DFT results

crystal	symmetry	system	measured	functional	remark	result
monoclinic C13H10N4O5	C2	-	-	r2SCAN+D3(BJ)-ATM	doubtful	orientationally averaged effective hole mass (harmonic average) 3.853 m_0
C3NH5I	-	sheet, on the lattice of C3NH5Br	-	DFT-HSE06	-	lowest ω_opt(Γ) (< 0 if imaginary) 18.88 cm-1
VAu2	Cmcm	-	volume 15.93 Å³/atom (diffraction)	DFT-PBEsol	-	mean atomic volume 16.0 Å3/atom
HP2-SiS2	P21/c	-	SiS2 (Ibam): density 2020 kg/m³ (298 K)	DFT-r2SCAN	-	a-axis length 7.379 angstrom; b-axis lattice constant 7.518 angstrom; unit cell dimension c 15.06 angstrom; D_calc 2.248 g cm⁻³; mean nearest-neighbour distance 2.136 angstrom; β (conventional cell) 101.9 deg
rhombohedral Ge5Se6	R-3m	-	-	r2SCAN+rVV10	-	average DOS within approximately ±0.4 eV of the Fermi level 0.387 states/eV per atom
tetragonal FeNiCu2	P4mm	-	-	optPBE-vdW	-	orbital magnetic moment of the most magnetic element 0.068 Bohr magnetons
cubic Mn7Ge	Fm-3m	-	-	DFT (LDA)	-	magnetization M 2.27 μB/atom
triclinic C7H7NO3S	P-1	at 4 GPa	-	DFT (LDA)	-	calculated E_gap 1.28 eV
orthorhombic In4AlP4Sb	Imm2	+3% biaxial strain in the (001) plane	-	DFT-HSE06	doubtful	imaginary part of the refractive index at 589 nm 0.346
tetragonal TaAu5	P4/mmm	-	-	PET-OMat-S (machine-learned potential)	without LO-TO splitting	highest Γ-point phonon frequency 158 cm-1
tetragonal SrIrGe3	I4mm	+1.5% uniaxial strain along [110], other dimensions held	-	optB88-vdW	-	average DOS within approximately ±0.2 eV of the Fermi level 0.338 states/eV per atom
cubic Rb2LiInH6	Fm-3m	-	-	DFT-PBEsol	-	shear sound speed (polycrystalline) 2.453 km/s; Debye temperature from elastic constants 335.3 K
rhombohedral Lu2S3	R-3m	-	Lu2S3 (corundum, R-3c): band gap 3.18 eV	HSE06+D3	-	calculated E_gap 3.12 eV
TaMo2S3Se3	Cm	-	-	rVV10	-	mean atomic volume 20.3 Å3/atom
orthorhombic GaB2As2Sb	Imm2	+1% biaxial strain in the (100) plane	-	DFT-PBEsol	-	average DOS within approximately ±0.2 eV of the Fermi level 0.198 states/eV per atom; E_strained − E_unstrained 2.629 meV atom⁻¹; average in-plane stress (tensile positive) 2.274 GPa
α-CF4	-	-	volume 13.32 Å³/atom (diffraction)	r2SCAN+D3(BJ)	doubtful: two programs disagree under rVV10	mean atomic volume 12.6 Å3/atom